First-principles data

tetragonal AuAlS2 in P4/mmm, (010) plane strained biaxially by +1%; rev-vdW-DF2; volume 17.7 Å³ per atom
Cu2PbO2 in C2/c, -1.5% biaxial strain in the (010) plane; SevenNet-0 (machine-learned potential); volume 15.3 Å³ per atom; vs expt.: unstrained Cu2PbO2 (C2/c): volume = 15.08 Å³/atom (diffraction)
rhombohedral vanadium sesquioxide, under uniaxial strain of +2.4% in the [0001] direction; GGA-PBEsol; volume 9.4 Å³ per atom; vs expt.: unstrained V2O3 (R-3c): volume = 9.91 Å³/atom (diffraction)
ZrTi3N4 in C2/m, +2% biaxial strain in the (010) plane; GGA-PBE; volume 10.6 Å³ per atom
trigonal Ag9In2Sn in P-3m1; PET-OMat-S (machine-learned potential); volume 19.1 Å³ per atom
SrGa2As2 in P21/c; GGA-PBEsol; volume 23.6 Å³ per atom
orthorhombic Pb2HfTiO6 in Pmm2, (001) plane strained biaxially by +0.8%; MACE-MPA-0 (machine-learned potential); volume 14.0 Å³ per atom
orthorhombic Y2Sc2InGa2N7 in Imm2, (010) plane strained biaxially by +2%; r²SCAN; volume 12.3 Å³ per atom
orthorhombic ruthenium diboride, under uniaxial strain of +1% in the [001] direction; r²SCAN; volume 9.0 Å³ per atom; vs expt.: unstrained RuB2 (Pmmn): volume = 8.97 Å³/atom (diffraction)
beta-bismuth monoiodide, under uniaxial strain of +0.75% in the [100] direction; PBE+D3(BJ); volume 39.5 Å³ per atom; vs expt.: unstrained BiI (C2/m): volume = 39.78 Å³/atom (diffraction)
rhombohedral AgCrSSe in R3m, under uniaxial strain of +1.5% in the [0001] direction; GGA-PBEsol; volume 18.9 Å³ per atom
orthorhombic Si3C2Ge in Imm2, (001) plane strained biaxially by -1%; PET-OMat-S (machine-learned potential); volume 13.2 Å³ per atom
tetragonal NbO2 (niobium dioxide) in I41/a, under uniaxial strain of -0.8% in the [001] direction; PET-OMat-S (machine-learned potential); volume 12.2 Å³ per atom
Fe7Ni in C2/m, +0.8% uniaxial strain along [100]; PET-OMat-S (machine-learned potential); volume 11.5 Å³ per atom
Y2Mg3Ag5 in Amm2; r²SCAN; volume 22.1 Å³ per atom
rhombohedral Tl4C3 in R-3m; PET-OMat-S (machine-learned potential); volume 19.9 Å³ per atom